In the lab, BiTaO4 (phase not stated) shows a band gap of 2.7 eV. Within GGA-PBEsol, BiTaO4 in Cmmm is found to have a computed VBM–CBM gap of 1.82 eV.
CaMg in Pm-3m, #221 was studied in PET-OMat-S (machine-learned potential), where its formation energy from the elements equals -0.07 eV/atom.
Ba2ScTaO6 in P4/mmm, #123 was studied in PW91, where its directionally averaged hole effective mass (harmonic mean) equals 1.624 mₑ.
As measured, unstrained WS2 (P63/mmc) has a volume of 17.68 Å³/atom (diffraction). Within PET-OMat-S+D3(BJ) (machine-learned potential), tungsten disulfide in P6_3/mmc, #194 (-1.5% axial strain in the [1-100] direction) is found to have a volume per atom of 17.5 Å³ per atom.
Within SCAN, ordered NiGe0.25Si0.75 in P2_1, #4 (-3% isotropic strain within the (001) plane) is found to have a N(E) within ~0.4 eV of E_F of 0.251 states/eV per atom.
TaNbAsP in Imm2, #44 (+0.75% isotropic strain within the (001) plane) was studied in GGA-PBEsol, where its mean magnitude of the group velocity on the Fermi surface equals 3.458 10⁵ m/s.
InGa3B4O12 in R32, #155 was studied in GGA-PBEsol, where its computed VBM–CBM gap equals 2.41 eV.
ErRh3C in Pm-3m, #221 was studied in GGA-PBEsol, where its volume per atom equals 13.9 Å³ per atom.
Within GGA-PBEsol, Ba2BiTaO6 in Pmm2, #25 (remark: doubtful) is found to have an electron effective mass m* of 1.24 mₑ.
Within LDA, NbWS2Se2 in Pm, #6 (+1.5% axial strain in the [010] direction) is found to have a N(E) within ~0.4 eV of E_F of 0.381 states/eV per atom.
Within SevenNet-0 (machine-learned potential), LiBaBi in P-62m, #189 (+2% axial strain in the [0001] direction) is found to have a volume per atom of 35.4 Å³ per atom.
A two-dimensional (2D) nanosheet of NbWS4 was studied in GGA-PBEsol, where its N(E) within ~0.2 eV of E_F equals 0.450 states/eV per atom and its average in-plane Young's modulus Y_2D equals 119.5 N/m.
When InN (P63mc) is measured, the volume is 15.39 Å³/atom (diffraction). Within MACE-MPA-0+D3(BJ) (machine-learned potential), wurtzite indium nitride in P6_3mc, #186 is found to have a volume per atom of 15.8 Å³ per atom.
ScYN2 in C2/m (on the lattice of ScInN2) was studied in GGA-PBEsol, where its N(E) within ~0.4 eV of E_F equals 0.048 states/eV per atom.
Ru5Cu3 in Im-3m was studied in SevenNet-0 (machine-learned potential), where its volume per atom equals 13.3 Å³ per atom.
Zr2Ni2Ge3Si in Pm (+5.4% shear strain between [100] and [010]) was studied in LDA, where its mean nearest-neighbor separation equals 2.436 angstrom, its shortest Si–neighbor distance in the first coordination shell equals 2.288 angstrom and its largest Si–ligand distance in the first coordination shell equals 2.799 angstrom.
A two-dimensional (2D) nanosheet of GeSSe (in the unit cell of PtSSe) was studied in PBE+rVV10L, where its ionization energy equals 6.10 eV.
Within GGA-PBEsol, CsCdP3O6 in R3, #146 is found to have an elastic constant C13 of 21.67 GPa, an elastic constant C33 of 135.9 GPa, an elastic constant C44 of 21.44 GPa, a ν (Hill average) of 0.286, an isotropic aggregate V_P of 4.193 km s⁻¹ and an aggregate shear-wave velocity V_S of 2.295 km s⁻¹.
AgAl3 in P6_3/mmc, #194 was studied in GGA-PBEsol, where its N(E) within ~0.2 eV of E_F equals 0.453 states/eV per atom.
Mn2Pt3Ni3 in P4mm, #99 was studied in vdW-DF-C09, where its net magnetic moment μ equals 1.14 μB per atom.
Within SevenNet-l3i5 (machine-learned potential), EuCuP in P6_3/mmc, #194 is found to have a volume per atom of 19.6 Å³ per atom.
Cd4As2Se in P-6m2, #187 was studied in r²SCAN, where its formation energy from the elements equals -0.25 eV/atom.
Within GGA-PBEsol, RbMgBi in P4/nmm (remark: without LO-TO splitting) is found to have a maximum zone-center phonon frequency (no LO-TO splitting) of 242 cm^-1.
La5Si3 in P6_3/mcm, #193 was studied in GGA-PBEsol, where its N(E) within ~0.4 eV of E_F equals 1.070 states/eV per atom.